Computed values

Task: estimate the r²SCAN+U result for O32Ti7V16W [I-42m].
Answer: bulk modulus B0 180 GPa

Q: What does r²SCAN+rVV10 give for a (10-1)-oriented surface of CuSi2Zr2 [C2/m]?
A: The E_surf is 2.24 J/m2.

Task: estimate the r2SCAN result for B2Co3Gd [P6/mmm] (remark: the magnetic order is undecided).
Answer: net magnetic moment μ 0.00 μB/atom
In experiments on it, the saturation moment per atom is 1.08 μB.

Q: What does r²SCANh give for BaNiO6Te [P312]?
A: The calculated energy gap is 2.75 eV.

Task: estimate the band alignment (HSE06, as a correction to r²SCAN+rVV10) result for the (010) surface of MgHg2Te3 [Cc].
Answer: energy difference EC − E(H⁺/H₂) at pH 7 (HSE06, vacuum scale) -0.57 eV, OER driving force of photogenerated holes at pH 7 from HSE06 0.39 eV and HSE06 limiting driving force for water splitting at pH 7 on the most stable surface -0.57 eV

Q: What does derived from HSE06, and from the study of doping limits (r²SCAN+rVV10, against HSE06's band edges) give for Cd2HgTe3 [Cc]?
A: The energy span from the hole-doping limit to the electron-doping limit is 1.40 eV.

Q: What does r2SCAN give for La2RhAl4Ge2 [I4/mmm]?
A: The bulk modulus B0 is 82 GPa.

Task: estimate the G₀W₀@r²SCAN result for LaZn2PN4 [I-42m] (start: r²SCAN).
Answer: min. Eg^dir (G0W0, r2SCAN start) 4.15 eV and direct QP gap minus fundamental QP gap (G_0W_0 from r2SCAN) 0.63 eV

Q: What does HSEsol give for CaCd3Te12Zn8 [P1]?
A: The enthalpy of formation is -0.63 eV/atom.

Q: What does HSE06 give for La17O36SbSc6 [P1]?
A: The calculated energy gap is 4.56 eV.

Task: estimate the r²SCAN+U result for CuLaO3 [Pnma].
Answer: volume per atom 11.6 Å³ per atom
Experimentally, CuLaO3 (P4/mmm) has a volume of 11.59 Å³/atom (diffraction).

Task: estimate the HSE06+D3 result for C8F8HgN8S8Sn7 [Cm].
Answer: enthalpy of formation -0.52 eV/atom

Task: estimate the r2SCAN result for Cr6CN2 [P-31m].
Answer: G-modulus 131 GPa and modulus of elasticity in tension 312 GPa

Q: What does r²SCAN+rVV10 give for BiKMg [P4/nmm]?
A: The bulk modulus B0 is 24 GPa.

Q: What does r2SCAN give for Hf5MgN6 [C2/m]?
A: The net magnetic moment μ is 0.00 μB/atom.

Task: estimate the r²SCAN+rVV10 result for F56HgI8Xe7 [C2/m].
Answer: volume per atom 16.2 Å³ per atom

Task: estimate the r2SCAN result for a neutral O vacancy (VO) in GaO6Y3 [Cmc21].
Answer: total magnetic moment change ΔM upon vacancy formation 0.00 Bohr magnetons

Q: What does r²SCAN+rVV10 give for B3Nb [C2/c]?
A: The calculated energy gap is 0.00 eV.

Q: What does PBEsol give for the (01-12) surface of TiV3C2As2 [P3m1]?
A: The E_surf is 2.14 J/m2.

Task: estimate the r2SCAN result for the (001) surface of Hf3AlN [Cmcm].
Answer: E_surf 2.11 J/m2

Q: What does r2SCAN give for Ca4Fe9O17 [C2]?
A: The crystallographic density Dx is 4.45 g/cm3, the decomposition energy ΔEd (compound minus competing phases) is 15 meV/atom, the cohesive energy (E_coh) is 5.39 eV/atom and the DOS at the Fermi level is 0.18 per eV per atom.

Task: estimate the r2SCAN result for Y2B3C2 [Cmmm].
Answer: crystallographic density Dx 4.59 g/cm3, decomposition energy ΔEd (compound minus competing phases) 3 meV/atom, cohesive energy (E_coh) 6.61 eV/atom and DOS at the Fermi level 0.29 per eV per atom

Q: What does r2SCAN give for a (101)-oriented surface of CoSnY [Pnma]?
A: The r2SCAN-calculated energy of nondissociative adsorption of NH3 is -1.08 eV.

Task: estimate the HSE06 result for GaHo3O6 [Cmc21] (remark: 4f levels left out).
Answer: calculated minimum vertical gap between the valence and conduction bands 5.47 eV